## PrOBr [No. 129]
PBE results
crystal density: 5.520 g/cc
average nearest-neighbor distance: 2.636 Å
unit-cell edge length a: 3.976 Å
c lattice constant: 9.010 Å
average of the 18 shortest interatomic distances from the Br site: 3.846 Å
experiment: a = 4.071, c = 7.487 Å

## GeSSe [No. 156]
PBE+D3(BJ) results
remark: without LO-TO splitting
maximum zone-center phonon frequency (no LO-TO splitting): 350 1/cm

## Pb3ZrTi2O9 [No. 25], -0.8% (001) biaxial strain
PET-OMat-S (machine-learned potential) results
ΔE vs. the undeformed cell: 0.513 meV/atom
⟨σ_∥⟩ (tension positive): -0.721 GPa

## rock salt VN
LDA+SOC results
DOS within ~0.2 eV of E_F: 0.797 states/eV per atom
mean carrier speed at the Fermi energy: 4.518 10⁵ m/s

## MgZrAgTl [F-43m]
PBE results
bulk modulus K: 78 GPa

## CdZnNbVO7 [No. 1]
CHGNet 0.3.0 (machine-learned potential) results
volume per atom: 15 Å3/atom

## In2NAs [No. 160]
r2SCAN results
volume per atom: 22 Å3/atom

## beta-NaS [No. 194], uniaxial [0001] strain of +1%
PBE results
remark: doubtful
static dielectric constant: 8

## Ge2InSbTe5 [No. 8], +4.5% equibiaxial strain in (100), other strain components zero
PBE results
remark: doubtful: the gap is so narrow that the bands may be inverted
harmonic mean of the directional hole effective masses: 0.417 m0

## Al3B5N8 [No. 156]
r2SCAN results
remark: doubtful: it includes the strain energy of another functional's geometry
E_form: -0.6 eV atom⁻¹

## Zn3SeTe2 [No. 156]
PBEsol results
harmonic mean of the directional hole effective masses: 0.227 m0

## ordered Cs1.5K0.5AgSb [No. 6]
PET-OMat-S (machine-learned potential) results
volume per atom: 42 Å3/atom

## In2AlN3 [No. 36], uniaxial [010] strain of -2%
PET-OMAD-S+D3(BJ) (machine-learned potential) results
ΔE vs. the undeformed cell: 2.965 meV/atom
uniaxial stress σ (positive in tension): -3.578 GPa

## ordered Hf0.5Zr0.5PBr, free-standing 2D crystal
HSE06@PBE results
theoretical E_g^dir: 2.967 eV

## nickeline (NiAs) [No. 194]
r2SCAN results
DOS within ~0.2 eV of E_F: 0.534 states/eV per atom
mean carrier speed at the Fermi energy: 5.658 10⁵ m/s

## ε-Fe3N
PBEsol results
volume per atom: 10 Å3/atom
experiment: volume 10.58 Å³/atom (diffraction)

## HgIn2Te4 [No. 5]
LDA results
volume per atom: 34 Å3/atom
experiment: HgIn2Te4 (I-4): volume 33.81 Å³/atom (diffraction)

## SnSrTi2O6 [No. 99]
PBE results
electron effective mass: 0.91 m0

## epsilon-TiH2
r2SCAN results
volume per atom: 7 Å3/atom
experiment: volume 7.25 Å³/atom (diffraction)

## TaSiC2 [No. 156]
MACE-MPA-0 (machine-learned potential) results
C44: 18.67 GPa
ν_H: 0.411
longitudinal acoustic velocity (polycrystalline average): 5.357 km/s
transverse sound velocity v_t of the polycrystalline aggregate: 2.077 km/s
Debye temperature from elastic constants: 303.0 K

## In3AlN3As [P3m1]
PBEsol results
DOS within ~0.4 eV of E_F: 0.075 states/eV per atom

## Cr3MnGaIn [No. 99]
PET-OMat-S (machine-learned potential) results
remark: without LO-TO splitting
maximum zone-center phonon frequency (no LO-TO splitting): 317 1/cm

## ZnSnN2 [No. 156]
PBEsol results
C44: 48.66 GPa
ν_H: 0.313
longitudinal acoustic velocity (polycrystalline average): 5.829 km/s
transverse sound velocity v_t of the polycrystalline aggregate: 3.040 km/s
Debye temperature from elastic constants: 425.0 K

## NiPt3Ge2Si2 [Pm]
PBE results
theoretical E_g: 0.0 eV